Calculated properties

Within PBEsol+DMFT at 600 K with a fixed double counting, paramagnetic, orthorhombic FePd2 (Fddd) is found to have an E_g (DMFT, paramagnetic) of 0.0 eV, a largest instantaneous local magnetic moment along one axis from DMFT of 3.07 Bohr magnetons and a largest long-lived local moment of the paramagnet along a single axis from dynamical mean-field theory of 2.95 Bohr magnetons. Within r2SCAN+U, monoclinic CoFe4F15 (P21/m) is found to have a cell volume per atom of 13.9 A^3/atom. orthorhombic metaboric acid (HBO2) (Pca21) was studied in r²SCAN, where its cell volume per atom equals 6.9 A^3/atom. Experiment gives HBO2 (P21/c) a volume of 8.79 Å³/atom (183 K, diffraction). Within r²SCAN, La2Ni (C2/m) is found to have a highest magnetic moment on any atom of 0.08 Bohr magnetons, a saturation magnetisation μ_0M_s of 0.06 T, a magnitude of the spin polarisation P at the Fermi energy of 1 % and an energy gain of the FM state over the most stable alternative spin configuration of 7 meV per magnetic atom. Within r²SCAN, Ba2CuZrN3 (P-1) is found to have a calculated electronic band gap of 1.67 eV. Within r2SCAN+U, orthorhombic perovskite ScVO3 is found to have a shear elastic modulus of 82 GPa and an elastic modulus (E) of 217 GPa. hexagonal NaBaTaReO6 (P63mc) was studied in HSE06, where its calculated min. direct gap equals 2.20 eV, its crystallographic density D_x equals 7.94 g cm⁻³ and its energy above the lowest-energy combination of other phases equals 36 meV per atom. Fe3GaO6 (Pna21) (transition: Curie) was studied in r2SCAN+U fit to orders, Monte Carlo, where its Curie temperature T_C by total-energy mapping equals 332 K. Within r²SCAN, CuIrO2 (P63/mmc) is found to have a cell volume per atom of 12.2 A^3/atom. Within r²SCAN, monoclinic V2Mn3C3 (113) (C2/m) is found to have an E_vac − E_F of 4.27 eV. Within r²SCAN, the (11-20) surface of Sc3VO6 (R-3) is found to have a surface energy of 1.53 J/m². Within r²SCAN, Co2O3 (C2/m) is found to have a magnetic moment of 0.00 μB per atom. SrCrTiO6 (P-1) was studied in r²SCAN, where its crystallographic density D_x equals 3.90 g cm⁻³, its energy above the lowest-energy combination of other phases equals 54 meV per atom and its E_coh per atom equals 5.76 eV/atom. CaMnSn (P-62m) was studied in r²SCAN, where its cell volume per atom equals 24.5 A^3/atom. As measured, CaMnSn (P4/nmm) has a volume of 25.13 Å³/atom (diffraction). BaCuZnGe2 (I-4m2) was studied in r2SCAN+rVV10, where its crystallographic density D_x equals 6.71 g cm⁻³, its energy above the lowest-energy combination of other phases equals 21 meV per atom, its E_coh per atom equals 3.64 eV/atom and its D(E_F) equals 0.31 per eV per atom. monoclinic HfSi2N4 (P21/c) was studied in r²SCAN, where its cell volume per atom equals 11.1 A^3/atom. monoclinic SrNi4Si (P21/m) was studied in r²SCAN (remark: the magnetic order is undecided), where its highest magnetic moment on any atom equals 0.34 Bohr magnetons, its saturation magnetisation μ_0M_s equals 0.00 T, its magnitude of the spin polarisation P at the Fermi energy equals 0.00 % and its energy gain of the FM state over the most stable alternative spin configuration equals -1 meV per magnetic atom. Within r2SCAN+rVV10, orthorhombic AgSc2O2(PO4) (Pna21) is found to have a heat of formation of -2.87 eV/atom. BiCd2Mn2InTe4 (Imm2) was studied in HSE06, where its calculated min. direct gap equals 1.18 eV. Within r²SCAN, monoclinic ordered BeGa0.5Al2.5SiN5 (100) (P21) is found to have a surface energy of 2.08 J/m². trigonal MgMnFeS3 (P3m1) was studied in r2SCAN+rVV10, where its magnetic moment equals 0.00 μB per atom. Within r²SCAN, monoclinic Ba2Sr2MnFeTaWO12 (Cc) is found to have a crystallographic density D_x of 6.99 g cm⁻³, an energy above the lowest-energy combination of other phases of 57 meV per atom and an E_coh per atom of 6.09 eV/atom. Within r2SCAN+rVV10, Zn3O2Se (Pca21) is found to have a cell volume per atom of 14.5 A^3/atom. Ti3MoMn4 (Im-3m) was studied in r²SCAN, where its highest magnetic moment on any atom equals 0.96 Bohr magnetons, its saturation magnetisation μ_0M_s equals 0.15 T and its magnitude of the spin polarisation P at the Fermi energy equals 60 %. rhombohedral MgTi4Mn2 (R-3m) was studied in r²SCAN, where its shear elastic modulus equals 44 GPa and its elastic modulus (E) equals 112 GPa. Within r²SCAN, orthorhombic Ba3CS (Pnma) is found to have a magnetic moment of 0.00 μB per atom. Within r²SCAN, tetragonal Ti15Mn8Co8Ga (I4mm) (remark: the magnetic order is undecided) is found to have a highest magnetic moment on any atom of 1.02 Bohr magnetons, a saturation magnetisation μ_0M_s of 0.01 T, a magnitude of the spin polarisation P at the Fermi energy of 63 % and an energy gain of the FM state over the most stable alternative spin configuration of -8 meV per magnetic atom. Within r²SCAN, tetragonal Hf2Mo2N (P4/nmm) (remark: the magnetic order is undecided) is found to have a highest magnetic moment on any atom of 0.21 Bohr magnetons, a saturation magnetisation μ_0M_s of 0.00 T, a magnitude of the spin polarisation P at the Fermi energy of 0.00 % and an energy gain of the FM state over the most stable alternative spin configuration of -2 meV per magnetic atom. Within r²SCAN, BaY2Mg2C3 (P-1) is found to have a cell volume per atom of 23.1 A^3/atom. orthorhombic Na4CuO3 (Immm) was studied in HSE06, where its highest magnetic moment on any atom equals 0.65 Bohr magnetons and its saturation magnetisation μ_0M_s equals 0.00 T. Within r²SCAN, the (100) surface of FeAl3Si2 (Pbcn) (no spin) is found to have an E_vac − E_F of 4.62 eV. Within r²SCAN, triclinic SrCuAsF7 (P-1) is found to have a magnetic moment of 0.00 μB per atom.